A15 Nb3Ga: theory against experiment

Band gap: calculated: mBEEF 0.00 eV; revPBE 0.00 eV; rSCAN 0.00 eV; DFT-LDA 0.00 eV; PBE+rVV10L 0.00 eV; MS2 0.00 eV; TPSS 0.00 eV; rVV10 0.00 eV; SCAN 0.00 eV; DFT (PBE) 0.00 eV; LAK 0.00 eV; hybrid DFT (HSE06) 0.00 eV; DFT (PBEsol) 0.00 eV; DFT (r2SCAN) 0.00 eV | lab: 0 eV (a metal, no gap)
Longitudinal speed of sound: calculated: DFT (r2SCAN) 5.15 km/s | lab: 5.87 km/s (300 K)
Volume: calculated: DFT-LDA 16.36 Å³/atom; AM05 16.93 Å³/atom; PET-MAD-S 1.6 (machine-learned potential) 17.38 Å³/atom; hybrid DFT (HSE06) 17.04 Å³/atom; rSCAN 17.1 Å³/atom; SevenNet-l3i5 (machine-learned potential) 17.56 Å³/atom; DFT (PBEsol) 16.77 Å³/atom; DFT (r2SCAN) 17.2 Å³/atom; DFT (PBE) 17.37 Å³/atom; WC 16.88 Å³/atom; HISS 16.96 Å³/atom; SCAN 17.03 Å³/atom; r2SCAN+rVV10 17.06 Å³/atom; r2SCAN+SOC 17.19 Å³/atom | lab: 17.21 Å³/atom (diffraction)
Lattice constant a: calculated: DFT (PBEsol) 5.118 Å; DFT (r2SCAN) 5.162 Å; DFT (PBE) 5.178 Å | lab: 5.171 Å (experimental column of Table I); 5.181 Å (Cr3Ga type)
Debye temperature: calculated: DFT (r2SCAN) 281 K | lab: 280 K (calorimetric, low-temperature specific heat); 262 K (A15, from above Tc)
Bulk modulus: calculated: DFT (PBE) 164 GPa; DFT (r2SCAN) 172 GPa; DFT (PBEsol) 178.2 GPa | lab: 198 GPa (powder)